First-principles data

With HSE06 with spin-orbit coupling, we obtain for Au₂CuRbTe₂ (space group Cmme, orthorhombic) a ΔEg (smallest vertical gap minus band gap, HSE06 with SOC) of 0.49 eV and a decrease in the HSE06 bandgap on including SOC of 0.14 eV. Calculations on IrNa₂O₆Ru (space group P2₁/c, monoclinic) with r²SCAN+rVV10 yield a crystal density of 6.88 g/cc, an E_compound − E_competing phases of 52 meV per atom, a crystal binding energy relative to isolated atoms of 4.65 eV per atom and a D(EF) of 0.33 per eV per atom. With r²SCAN+rVV10, we obtain for MnNbO₆Pb₂ (space group Cm, monoclinic) a cell volume per atom of 12.8 Å3/atom. In experiments on Na3VS4 (P-421c), the volume is 22.65 Å³/atom (293 K, diffraction). Calculations on sodium tetrathiovanadate (space group I-43m, cubic) with GGA-PBE yield a cell volume per atom of 22.3 Å3/atom. Calculations on Hf₂Te₂V (space group I4/mmm, tetragonal) with r²SCAN+rVV10 yield a net spin moment of 0.00 Bohr magnetons per atom. With r²SCAN, we obtain for Cs₂CuO₂ (space group Immm, orthorhombic) a heat of formation of -1.12 eV per atom. Calculations on Ba₂Bi₆Hg (space group Fm-3m, cubic) with r²SCAN+rVV10 yield an incompressibility of 43 GPa. Calculations on GeLiO₄Sc (space group Imma, orthorhombic) with GGA-PBE yield a heat of formation of -2.42 eV per atom.